Calculated properties

With GGA-PBEsol, we obtain for NaLiCdTiO4 (I-4) (+1.5% biaxial strain in the (001) plane) a calculated Eg^dir of 3.634 eV. Calculations on ZnRhF6 (R-3) with AM05 yield a DOS within ~0.2 eV of EF of 0.826 states/eV per atom, a spin polarization near EF of -94.57 % and a max. atomic spin moment ms of 0.677 μ_B. Calculations on Ga2AsSb (Cm, #8) with HSE06 hybrid DFT yield a calculated Eg^dir of 0.788 eV. In the lab, GaAs0.5Sb0.5 (alloy, F-43m) shows a band gap of 0.81 eV. With GGA-PBEsol, we obtain for SrAgGa3 (I4mm, #107) an average volume per atom of 20.8 Å^3/atom. Calculations on RuPt2Cd (P4/mmm, #123) with r2SCAN meta-GGA yield a DOS within ~0.2 eV of EF of 0.852 states/eV per atom, a Fermi velocity averaged over the Fermi surface of 3.590 10⁵ m/s, a free-carrier plasma energy averaged over all directions of 5.242 eV, a basal-plane Drude plasma energy ħω_p of 5.959 eV, a Drude ħω_p (c-axis component) of 3.379 eV and a mean ρ0 × λ over crystal directions of 9.469 10⁻¹⁶ Ω m². Calculations on BiVO4 (C2, #5) with vdW-DF2 yield a threshold energy for strong absorption (10 per micrometer) of 3.433 eV, a power reflection coefficient at 589 nm of 17.09 %, an index of refraction n for 589 nm light of 2.410, an extinction coefficient at 589 nm of 0.000, an index of refraction n for 193 nm light of 2.214 and an extinction coefficient at 193 nm of 1.656. In experiments on BiVO4 (phase not stated), the refractive index is 2.45 (single crystal, at 670 nm, mean refractive index). With LDA+SOC, we obtain for BaCaAg2As2 (P-3m1, #164) (-1% biaxial strain in the (11-20) plane) a strain energy per atom of 1.716 meV per atom and a direction-averaged in-plane stress σip (positive for tension) of -1.206 GPa. With r2SCAN meta-GGA, we obtain for Ba2CaS3 (P-3m1, #164) an E_form of -2.41 eV atom⁻¹. Calculations on Cd2Ta2O7 (Fd-3m, #227) with optPBE-vdW yield an average volume per atom of 13.3 Å^3/atom. In the lab, Cd2Ta2O7 (Fd-3m) shows a volume of 12.71 Å³/atom (diffraction). Calculations on ZnTeO4 (P2/c, #13) with RPA@r2SCAN yield an E_form of -1.33 eV atom⁻¹. Calculations on Hf3Mg2 (R-3m, #166) with r2SCAN meta-GGA yield a ρ of 9.021 g/cc, a mean nearest-neighbour distance of 2.925 Å, a unit cell dimension a of 4.950 Å, a cell length c of 15.20 Å and an average nearest-neighbor distance at the 8-coordinate Hf site of 3.071 Å. With GGA-PBEsol, we obtain for CuPt7Ge2 (Cm, #8) a lowest Γ-point phonon frequency excluding acoustic modes (imaginary reported as negative) of 47.32 1/cm. Calculations on TaVMn (Imma) with r2SCAN meta-GGA (remark: without LO-TO splitting) yield an ω_max(Γ) of 414 1/cm. With MACE-MPA-0 (machine-learned potential), we obtain for LaZrNi4Ga2 (P-6m2, #187) an E_form of -0.52 eV atom⁻¹. With r2SCAN meta-GGA, we obtain for BaCuPF (P4/nmm, #129) (remark: without LO-TO splitting) an ω_max(Γ) of 289 1/cm. Calculations on SrMgAsI (R-3m) with PET-OMat-S+D3(BJ) (machine-learned potential) yield a bulk elastic modulus of 26 GPa. With GGA-PBEsol, we obtain for TaRhNi4 (F-43m, #216) (+1.5% biaxial strain in the (001) plane, other dimensions held) (remark: doubtful: two programs disagree under PBEsol) a strain energy per atom of 9.720 meV per atom. Calculations on Ba3Ga2O6 (I4/mmm) with SevenNet-0 (machine-learned potential) yield a single-crystal elastic constant C44 of 43.22 GPa, a Poisson's ratio νH in the Hill approximation of 0.309, an isotropic aggregate VP of 5.046 km s⁻¹, a S-wave velocity of the polycrystalline material of 2.651 km s⁻¹ and a θD from elastic constants of 349.4 K. Calculations on CsKRb2Li4Te4 (I4mm) with optPBE-vdW yield a S-wave velocity of the polycrystalline material of 1.671 km s⁻¹ and a θD from elastic constants of 172.6 K. With GGA-PBEsol, we obtain for SrPt4Ag (F-43m, #216) (on the lattice of CaPt4Ag) a DOS within ~0.2 eV of EF of 0.582 states/eV per atom, a free-carrier plasma energy averaged over all directions of 4.145 eV and a mean ρ0 × λ over crystal directions of 15.23 10⁻¹⁶ Ω m². Calculations on MgHfPd2 (Fm-3m) with DFT-LDA (remark: without LO-TO splitting) yield an ω_max(Γ) of 277 1/cm. With r2SCAN meta-GGA, we obtain for SrCO3 (C2/m, #12) a calculated Eg^dir of 5.012 eV. With B3LYP+SOC, we obtain for ZrMnCoGe (F-43m, #216) (+3% biaxial strain in the (001) plane, other dimensions held) a calculated energy gap of 1.24 eV. With r2SCAN meta-GGA, we obtain for Al3P2As (P3m1, #156) (+1.5% uniaxial strain along [1-100]) a calculated Eg^dir of 2.781 eV.